Compound & Space group & Case & Functional & Remark & Result & experiment \\
\hline
trigonal ZnCd$_{5}$O$_{6}$ & P31m, No. 157 & - & r2SCAN & - & formation energy per atom -1.25 eV/atom & - \\
orthorhombic Ba$_{2}$Cd$_{2}$Au$_{4}$ZnHg & C222, No. 21 & - & r2SCAN & without LO-TO splitting & highest Γ-point phonon frequency 140 cm^-1 & - \\
monoclinic AuAsTe & Cm, No. 8 & - & rVV10 & - & min. optical phonon freq. at Γ (imag. as negative) 49.86 cm^-1 & - \\
trigonal Ta$_{2}$Mo$_{3}$VC$_{3}$ & P3m1, No. 156 & - & PBEsol & - & min. optical phonon freq. at Γ (imag. as negative) 62.62 cm^-1; basal-plane ρ$_{e}$-ph at room temperature 24.21 μΩ cm; c-axis ρ$_{e}$-ph at room temperature 29.88 μΩ cm; electron-phonon coupling constant λ 0.388; electronic mean free path at room temperature 5.315 nm & - \\
orthorhombic Cs$_{2}$PdS$_{2}$ & Immm, No. 71 & - & PBEsol & - & bulk modulus 35 GPa & - \\
cubic Cd$_{4}$SiGeO$_{8}$ & F$\bar{4}$3m, No. 216 & - & r2SCAN+D3(BJ) & - & average ε$_{∞}$ 4.183; directionally averaged long-wavelength refractive index 2.045; birefringence (n$_{e}$ − n$_{o}$) 0.000 & - \\
Sc3InAl2N6 & P-3m1 & - & PBEsol & - & directionally averaged long-wavelength refractive index 2.892 & - \\
famatinite Cu3SbS4 & I-42m & - & vdW-DF3-opt1 & - & near-Fermi-level density of states (DOS, window half-width ≈ 0.4 eV) 0.366 states/eV per atom & - \\
cubic dimagnesium silicate (Mg$_{2}$SiO$_{4}$) & Fd$\bar{3}$m, No. 227 & uniaxially strained by -3% along [111] & PBEsol & without LO-TO splitting & highest Γ-point phonon frequency 838 cm^-1 & unstrained Mg2SiO4 (Fd-3m): highest zone-centre phonon 834 cm⁻¹ (Raman) \\
Sc2AgGa & Fm-3m & - & LDA & doubtful: it includes the strain energy of another functional's geometry & formation energy per atom -0.51 eV/atom & - \\
orthorhombic AlGa$_{2}$NAs$_{2}$ & Imm2, No. 44 & uniaxially strained by +0.75% along [100] & PBEsol & - & E$_{strain}$ 0.459 meV per atom; longitudinal stress in uniaxial tension (+) or compression (−) 1.066 GPa & - \\
monoclinic Y$_{5}$Sc$_{3}$O$_{4}$ & C2, No. 5 & - & MACE-MPA-0 (machine-learned potential) & - & bulk modulus 91 GPa & - \\
cubic ScCu$_{4}$Ga & F$\bar{4}$3m, No. 216 & - & HSE06 & - & longitudinal acoustic velocity (polycrystalline average) 5.194 km s⁻¹; polycrystalline shear wave velocity 2.879 km s⁻¹; Debye temperature from elastic constants 396.5 K & - \\
rhombohedral Al$_{5}$AsSb$_{4}$ & R3m, No. 160 & - & PBEsol & - & hole eff. mass (directional harmonic avg.) 0.185 m0; Voigt–Reuss–Hill shear modulus 30.24 GPa; VRH-averaged elastic modulus E 76.92 GPa; elastic stiffness coefficient c$_{11}$ 101.2 GPa; elastic stiffness coefficient c$_{12}$ 35.54 GPa & - \\
cubic PdCd & Pm$\bar{3}$m, No. 221 & - & AM05 & doubtful & ⟨v$_{F}$⟩ 7.998 10⁵ m/s & - \\
CoCuAl4 & R-3m & - & r2SCAN & - & intrinsic resistivity at 300 K 9.7 μΩ cm & - \\
CdAu2Ag6Zn3 & C2/m & - & PBEsol & - & near-Fermi-level density of states (DOS, window half-width ≈ 0.4 eV) 0.272 states/eV per atom; ω$_{max}$(Γ) of the simulation cell 186.8 cm^-1; alloy formation enthalpy from the P4/mmm parent compounds AuAg$_{2}$Zn and CdAg$_{2}$Zn 2.668 meV per atom & - \\
TiS & P-6m2 & +1.5% shear strain between [1-100] and [0001] & r2SCAN & - & near-Fermi-level density of states (DOS, window half-width ≈ 0.2 eV) 0.163 states/eV per atom; ⟨v$_{F}$⟩ 2.411 10⁵ m/s; E$_{strain}$ 1.502 meV per atom; shear component of the stress tensor 2.161 GPa & - \\
ZnMg & R-3m & - & vdW-DF-cx & doubtful & ⟨v$_{F}$⟩ 8.718 10⁵ m/s & - \\
BNbO4 & F-43m & - & SOGGA11 & - & V/N 18.3 Å^3/atom & BNbO4 (I41/amd): volume 8.81 Å³/atom (diffraction) \\
tetragonal Ba$_{3}$AlO$_{5}$ & I4/mcm, No. 140 & - & AM05 & doubtful: it includes the strain energy of another functional's geometry & formation energy per atom -2.53 eV/atom & - \\
Li2HfZn3 & P4/mmm & - & PET-OMAD-S (machine-learned potential) & - & min. optical phonon freq. at Γ (imag. as negative) 85.67 cm^-1 & - \\
hexagonal SrPt$_{2}$Hg$_{3}$ & P6/mmm, No. 191 & - & HSE06 & - & elastic stiffness coefficient c$_{33}$ 172.9 GPa; elastic stiffness coefficient c$_{44}$ 36.41 GPa; isotropic Poisson ratio (VRH) 0.352; longitudinal acoustic velocity (polycrystalline average) 3.063 km s⁻¹; polycrystalline shear wave velocity 1.465 km s⁻¹; Debye temperature from elastic constants 173.4 K & - \\
monoclinic K$_{2}$TlInO$_{4}$ & P2/m, No. 10 & - & PBEsol & - & theoretical bandgap energy 1.30 eV & - \\